Calculated properties

1. layered LiNiO2 [R-3m], -0.75% biaxial strain in the (0001) plane: PBEsol (remark: doubtful: the average over energy may be far from the value at the Fermi level itself, and can even change the other way) density of states within about 0.2 eV of the Fermi level 0.607 states/eV per atom
2. HAlO2 [Pmmn]: PBE+D3(BJ) lowest optical phonon at the zone centre (negative if imaginary) -367.1 cm⁻¹, mean electronic relative permittivity 2.891, long-wavelength refractive index (mean over directions) 1.700; vs observed: HAlO2 (phase not stated): refractive index 1.624 (at 589 nm)
3. Pd2GeSi [P2_1/m]: r2SCAN (remark: doubtful: it includes the strain energy of another functional's geometry) energy of formation -0.5 eV/atom
4. ZrNbSi4 [Amm2]: SevenNet-0 (machine-learned potential) (remark: without LO-TO splitting) top optical phonon 362 cm-1
5. alpha-iron: PBEsol bulk modulus 214 GPa; vs observed: bulk modulus 169.8 GPa (293 K, soft iron)
6. GaAl3As4 [Amm2]: PET-MAD-S 1.6 (machine-learned potential) energy of formation -0.6 eV/atom
7. TiPd [R-3m]: optB88-vdW computed band gap 0.0 eV
8. TlVO3 [R3m], on the lattice of TlNiO3: PBE density of states within about 0.4 eV of the Fermi level 0.386 states/eV per atom
9. nickel(II) chloride (NiCl2), sheet: PBE+U (remark: without LO-TO splitting) top optical phonon 286 cm-1
10. HfSSe [P3m1], [0001] axis strained by +4.5%, remaining dimensions unchanged: optB88-vdW (remark: without LO-TO splitting) top optical phonon 291 cm-1
11. Zr3Sn3N8 [R-3m]: PBE mean electron mass 0.43 m_e
12. HfTiNb2C2N2 [P3m1], -1% uniaxial strain along [11-20]: LDA computed band gap 0.0 eV
13. In6AsSb5 [Cm]: PBEsol mean distance from the In site to its 4 nearest neighbours 2.793 Å
14. H2NiO2 [P-3m1]: rSCAN largest spin moment on one atom 1.659 μB; vs observed: ordered moment 2 μB (beta, brucite type, powder, for Ni, neutron diffraction)
15. CoAl3 [P4/mmm]: PBE density 4.091 g/cm³, mean distance to the nearest neighbour 2.546 Å, lattice constant a 2.755 Å, lattice constant c 7.482 Å, mean distance from the Co site to its 12 nearest neighbours 2.569 Å
16. bismuth tellurochloride (BiTeCl), sheet, uniaxial strain of +1.6% parallel to the shortest primitive vector, no Poisson relaxation: PBEsol (remark: doubtful) electron affinity 4.2 eV
17. Li2HfTa [Pmm2]: RPBE density of states within about 0.2 eV of the Fermi level 0.611 states/eV per atom, mean Fermi velocity 4.581 10⁵ m/s
18. HfZr2SiO8 [P-4m2]: HSE06@PBE computed band gap 3.2 eV
19. V2RhMoO8 [C2/m]: PBE+U largest spin moment on one atom 1.670 μB
20. indium monosulfide (InS) [C2/m]: PBE+D3(BJ) volume 23 Å³/atom; vs observed: InS (Pnnm): volume 23.29 Å³/atom (diffraction)
21. Ge3SSeTe [P3m1]: PBEsol density 5.652 g/cm³, mean distance to the nearest neighbour 2.688 Å, lattice constant a 3.958 Å, lattice constant c 9.888 Å, mean distance from the Ge site to its 6 nearest neighbours 2.826 Å
22. BaSrTi2O6 [Cm]: HSE06 computed band gap 3.8 eV; vs observed: Ba0.5Sr0.5TiO3 (alloy, Pm-3m): optical gap 3.2 eV (film, spin-coated at 8000 rpm on Si(100), annealed 850 C, reflectance Tauc plot)
23. InBiNb2S4Se4, sheet: r2SCAN (remark: doubtful) electron affinity 5.3 eV
24. Cs4V2S5 [Cm], (010)-plane biaxial strain: -2.4%: PBEsol largest spin moment on one atom 1.407 μB, energy relative to the unstrained cell 2.488 meV/atom, mean in-plane stress, positive in tension -0.461 GPa
25. Pb2SnS4 [Ama2]: PET-MAD-S 1.6 (machine-learned potential) bulk modulus 30 GPa
26. BaMgSe2 [R-3m]: PBE energy of formation -1.5 eV/atom
27. MnO2 [I41/amd]: PBEsol (remark: not the ground state) energy of formation -1.7 eV/atom; vs observed: MnO2 (pyrolusite, P42/mnm): formation enthalpy -1.7966 eV/atom (298 K)
28. Ruddlesden-Popper strontium orthotitanate [I4/mmm], external pressure of 15 GPa: GW (G₀W₀@PBE) computed band gap 4.1 eV; vs observed: Sr2TiO4 (I4/mmm) at ambient pressure: band gap 3.5 eV (powder, UV-Vis against BaSO4)
29. 1T-FeCl2 [P-3m1]: LDA net moment 1.3 μB/atom; vs observed: FeCl2 (R-3m): saturation moment per atom 1.467 μB (single crystal, in a saturating field, 4.2 K, saturation magnetisation above the metamagnetic transition)
30. Mo4SSe7 [Pm], -1.2% uniaxial strain along [100]: PBE+D3(BJ) (remark: doubtful) mean electron mass 0.51 m_e
31. YPt2InP [P4/nmm], at 5 GPa: PBEsol density of states within about 0.2 eV of the Fermi level 0.607 states/eV per atom
32. CdIBr [P4/nmm]: PBE density 5.334 g/cm³, mean distance to the nearest neighbour 3.164 Å, lattice constant a 5.209 Å, lattice constant c 7.324 Å, mean distance from the Cd site to its 8 nearest neighbours 3.185 Å